Computed values

At the r2SCAN+rVV10 level, TiVS2Se2 (space group P-3m1) shows a DOS within ~0.2 eV of E_F of 0.343 states/eV per atom, a spin polarisation in the vicinity of the Fermi level of 52.56 %, a Voigt–Reuss–Hill shear modulus of 25.75 GPa, an E_Hill of 63.52 GPa, a C11 of 123.8 GPa and a C12 of 39.73 GPa.

At the BLYP level, cubic CoAuAgIn (space group F-43m, no. 216) (remark: not the ground state) shows a DOS within ~0.2 eV of E_F of 0.941 states/eV per atom, a mean Fermi velocity ⟨v_F⟩ of 3.654 10⁵ m/s, a spin polarisation in the vicinity of the Fermi level of -61.34 % and a maximum spin magnetic moment on a single atom of 1.481 μB.

According to r2SCAN+rVV10, monoclinic CuSiS2Se (space group C2/m, no. 12) (+3.6% biaxial strain in the (001) plane) has a DOS within ~0.2 eV of E_F of 0.639 states/eV per atom.

At the mBEEF level, tetragonal Zr5NbSi4 (space group P4/m, no. 83) shows a DOS within ~0.2 eV of E_F of 0.610 states/eV per atom.

According to GGA-PBEsol, Ga3AsBi2 (space group P4/mmm) has a DOS within ~0.2 eV of E_F of 0.451 states/eV per atom, a Voigt–Reuss–Hill shear modulus of 19.06 GPa, an E_Hill of 51.63 GPa, a C11 of 96.69 GPa, a C12 of 44.42 GPa and a C13 of 46.52 GPa.

According to r2SCAN meta-GGA, tetragonal Ru2Al3 (space group I4/mmm, no. 139) (-1.5% biaxial strain in the (001) plane, other dimensions held) has a DOS within ~0.2 eV of E_F of 0.238 states/eV per atom, a strain energy of 9.854 meV per atom and an average in-plane stress (tensile positive) of -7.834 GPa.

According to WC, cubic PuTe (space group Pm-3m, no. 221) has a DOS within ~0.2 eV of E_F of 1.986 states/eV per atom, a mean Fermi velocity ⟨v_F⟩ of 0.953 10⁵ m/s, a spin polarisation in the vicinity of the Fermi level of 93.88 % and a maximum spin magnetic moment on a single atom of 5.309 μB.

According to GGA-PBEsol, Rh5Cu2 (space group Immm) (-2.4% uniaxial strain along [001]) (remark: doubtful: the average over energy may be far from the value at the Fermi level itself, and can even change the other way) has a DOS within ~0.2 eV of E_F of 1.284 states/eV per atom.

According to r2SCAN meta-GGA, monoclinic Y2Re2CSi2 (space group C2/m, no. 12) (at 6 GPa) has a DOS within ~0.2 eV of E_F of 0.507 states/eV per atom.

At the r2SCAN meta-GGA level, hexagonal TiWAs (space group P-62m, no. 189) shows a DOS within ~0.2 eV of E_F of 0.361 states/eV per atom.

At the SOGGA level, Au2Cu3 (space group C2/m) shows a DOS within ~0.2 eV of E_F of 0.294 states/eV per atom and a relative energy vs. the R-3m polymorph of -77.90 meV per atom.

At the MS-PBEl level, PtSnMoTe6 (space group P3m1) shows a DOS within ~0.2 eV of E_F of 0.550 states/eV per atom.

According to r2SCAN meta-GGA, orthorhombic ordered In2Se0.5S0.5 (space group Amm2, no. 38) (+1.5% biaxial strain in the (001) plane, other dimensions held) has a DOS within ~0.2 eV of E_F of 0.210 states/eV per atom, a strain energy of 2.856 meV per atom and an average in-plane stress (tensile positive) of 1.121 GPa.

At the r2SCAN meta-GGA level, orthorhombic MgSn4N5 (space group Immm, no. 71) shows a DOS within ~0.2 eV of E_F of 0.151 states/eV per atom, a Voigt–Reuss–Hill shear modulus of 65.59 GPa, an E_Hill of 170.5 GPa, a ν_H of 0.300, a speed of sound (longitudinal, polycrystalline) of 5.675 km s⁻¹ and a S-wave velocity of the polycrystalline material of 3.034 km s⁻¹.

At the GGA-PBEsol level, Mn2AlB2 MAB phase (space group Cmmm) (+1.2% biaxial strain in the (001) plane) shows a DOS within ~0.2 eV of E_F of 0.546 states/eV per atom, a spin polarisation in the vicinity of the Fermi level of 17.67 %, a maximum spin magnetic moment on a single atom of 0.400 μB, a strain energy of 4.326 meV per atom and an average in-plane stress (tensile positive) of 6.349 GPa. In the lab, unstrained Mn2AlB2 (Cmmm) shows an ordered moment of 0.71 μB (for Mn, 1.6 K, neutron powder diffraction).

At the GGA-PBEsol level, monoclinic Co4Pd3Pt2 (space group C2/m, no. 12) shows a DOS within ~0.2 eV of E_F of 0.981 states/eV per atom, a spin polarisation in the vicinity of the Fermi level of -63.43 % and a maximum spin magnetic moment on a single atom of 1.947 μB.